half-Heusler BiNiEr / LDA+U / net moment: 1.0 μB per atom
rhombohedral RuLa2SrO6 [R-3] / PBEsol / net moment: 0.2 μB per atom
orthorhombic Ni5PdCo6 [Immm] / mTASK / net moment: 1.3 μB per atom
monoclinic NiCoIr5Fe3 [Pm] / PBEsol / net moment: 0.7 μB per atom
rhombohedral C6H18Cr2N12 [R-3], +1.6% axial strain along [1-100] at fixed cross-section / r²SCAN / net moment: 0.2 μB per atom
Ti2RuRhCo2Al2 [P-4m2] / PBEsol+SOC / net moment: 0.0 μB per atom
tetragonal FeLuNO [P4/mmm], 90° spiral magnetic order / PBEsol / net moment: 0.0 μB per atom
Mn2Pd3Ni [C2/m], -2.4% uniaxial strain along [010] / optPBE-vdW / net moment: 1.5 μB per atom
trigonal CrSnInCl6 [P3], shear strain of +4.5% between the [1-100] and [11-20] directions / TASK / net moment: 0.3 μB per atom
TmCd3 [Pm-3m] / LDA / net moment: 0.3 μB per atom
Ru3Co2Ni5 [R-3m] / PBEsol / net moment: 0.2 μB per atom
orthorhombic FeNi3 [Pmmn] / AM05 / net moment: 1.1 μB per atom [observed: FeNi3 (Pm-3m): saturation moment per atom 1.183 μB (magnetic induction)]
monoclinic NpSi [P21/m], +1.5% isotropic strain within the (100) plane / HSE06 / net moment: 0.0 μB per atom
tetragonal Co5Ru4 [I4/mmm] / r2SCAN+rVV10 / net moment: 1.4 μB per atom
rhombohedral Sn2Co3Cr2 [R3m] / v2-sregTM / net moment: 0.7 μB per atom
Cr3VAl4 [P4/mmm] / PBEsol / net moment: 1.0 μB per atom